| formula | space group | lab value | functional | remark | result |
|---|---|---|---|---|---|
| Mo6Fe7 | R-3m | - | DFT (r2SCAN) | - | largest atomic moment 2.71 μB; magnetisation 0.00 T; size of the spin polarisation at Fermi level 0.00 %; lead of parallel spins over the best other order -24.6 meV per magnetic atom |
| Mg4MnSeTe4 | I-4 | - | hybrid DFT (HSE06) | the magnetic order is undecided | largest atomic moment 4.53 μB; magnetisation 0.00 T; lead of parallel spins over the best other order 0.0 meV per magnetic atom |
| hexagonal Co2Ge | P63/mmc | - | DFT (r2SCAN) | - | largest atomic moment 1.57 μB; magnetisation 0.00 T; size of the spin polarisation at Fermi level 0.00 %; lead of parallel spins over the best other order -39.6 meV per magnetic atom |
| O5W2 | Cmmm | - | DFT (r2SCAN) | - | largest atomic moment 0.19 μB; magnetisation 0.00 T; size of the spin polarisation at Fermi level 0.00 %; lead of parallel spins over the best other order -15 meV per magnetic atom |
| NaPt3O6 | Cmmm | - | DFT (r2SCAN) | the magnetic order is undecided | largest atomic moment 0.19 μB; magnetisation 0.06 T; size of the spin polarisation at Fermi level 51 %; lead of parallel spins over the best other order 0.0 meV per magnetic atom |
| clinopyroxene CaFeO6Si2 | - | - | r2SCAN+U | - | largest atomic moment 3.48 μB; magnetisation 0.00 T; lead of parallel spins over the best other order -2 meV per magnetic atom |
| BiO6Sr3 | R-3 | - | DFT (r2SCAN) | - | largest atomic moment 0.17 μB; magnetisation 0.07 T; size of the spin polarisation at Fermi level 100 %; lead of parallel spins over the best other order 12 meV per magnetic atom |
| alpha-CoSn3 | - | - | r2SCAN+rVV10 | - | largest atomic moment 0.88 μB; magnetisation 0.00 T; size of the spin polarisation at Fermi level 0.00 %; lead of parallel spins over the best other order -16 meV per magnetic atom |
| MnPd3Zn12 | P4/mmm | - | DFT (r2SCAN) | - | largest atomic moment 3.59 μB; magnetisation 0.18 T; size of the spin polarisation at Fermi level 11 %; lead of parallel spins over the best other order 19 meV per magnetic atom |
| LuMnSi | Pnma | ordered moment 2.18 μB (for Mn, 2 K, neutron diffraction) | DFT (r2SCAN) | - | largest atomic moment 3.49 μB; magnetisation 0.00 T; size of the spin polarisation at Fermi level 0.00 %; lead of parallel spins over the best other order -123 meV per magnetic atom |
| MnMoP | Pnma | - | DFT (r2SCAN) | - | largest atomic moment 2.31 μB; magnetisation 0.00 T; size of the spin polarisation at Fermi level 0.00 %; lead of parallel spins over the best other order -78 meV per magnetic atom |
| K3NaFe2O8 | P-3m1 | - | r2SCAN+U | - | largest atomic moment 1.41 μB; magnetisation 0.00 T; lead of parallel spins over the best other order -2 meV per magnetic atom |
| Sc4Mn4Si7 | I4/mmm | - | DFT (r2SCAN) | - | largest atomic moment 2.35 μB; magnetisation 0.00 T; size of the spin polarisation at Fermi level 0.00 %; lead of parallel spins over the best other order -50 meV per magnetic atom |
| GeSc4Te2 | I-42d | - | DFT (r2SCAN) | the magnetic order is undecided | largest atomic moment 0.19 μB; magnetisation 0.00 T; size of the spin polarisation at Fermi level 0.00 %; lead of parallel spins over the best other order -0.8 meV per magnetic atom |
| In2SbTi5 | I4/mcm | - | r2SCAN+rVV10 | - | largest atomic moment 0.84 μB; magnetisation 0.00 T; size of the spin polarisation at Fermi level 0.00 % |
| Ti2V2Co | I4/mmm | - | DFT (r2SCAN) | the magnetic order is undecided | largest atomic moment 1.20 μB; magnetisation 0.00 T; size of the spin polarisation at Fermi level 0.00 %; lead of parallel spins over the best other order -4 meV per magnetic atom |